DFT results

intermetallic Mg$_{3}$Ni$_{2}$Sn [Fd-3m] by r2SCAN -> wavelength (dip in reflectance) 510 nm, reflectance (dip in reflectance) 58 %
intermetallic LaCoIn [Pnma] by r2SCAN -> magnetic moment 0.00 μB/atom
intermetallic Sr$_{2}$CaAu$_{4}$Sn$_{3}$ [P-4m2] by r2SCAN -> unscreened plasma energy of free electrons 3.97 eV, least unscreened plasma energy over polarisations 3.90 eV, lowest plasmon 11.63 eV, sunlight absorbed by an opaque piece 43 %, daylight through a 10 nm film 26 %, width of hyperbolic range 0.00 eV
CsOsO$_{3}$N [Pnma] by r2SCAN -> mean Bader charge (Cs) 0.93 e, mean Bader charge (Os) 2.53 e, mean Bader charge (O) -0.90 e, mean Bader charge (N) -0.77 e
intermetallic TaNiPd [Cmcm] by r2SCAN -> elastic constant (C11) 238 GPa, elastic constant (C12) 224 GPa, elastic constant (C13) 174 GPa, elastic constant (C22) 342 GPa, elastic constant (C23) 146 GPa, elastic constant (C33) 386 GPa
(C$_{2}$H$_{5}$N$_{4}$)(NO$_{3}$) [Cc] by r2SCAN+rVV10 shifted to the HSE06 gap -> onset of direct absorption at 1 per μm 5.67 eV, calculated onset above band gap 0.22 eV, onset of direct absorption at 10 per μm 6.21 eV, direct absorption at 589 nm 0.00 per μm, efficiency of an ideal solar cell 0.5 μm thick by direct absorption 0.0 %
2H-NbSe$_{2}$ by r2SCAN+rVV10 -> unscreened plasma energy of free electrons 1.57 eV, least unscreened plasma energy over polarisations 1.42 eV, lowest plasmon 20.78 eV, sunlight absorbed by an opaque piece 66 %, daylight through a 10 nm film 45 %, width of hyperbolic range 0.00 eV [experimental value: plasma energy 2.71 eV (in the basal plane, from the integrated optical conductivity, on a single crystal)]
gallium chromium ruthenium oxide (GaCrRuO$_{6}$) [P4$_{2}$nm] by r2SCAN+U -> mean Bader basin volume (Ga) 6.8 Å³, mean Bader basin volume (Cr) 6.9 Å³, mean Bader basin volume (Ru) 9.6 Å³, mean Bader basin volume (O) 11.1 Å³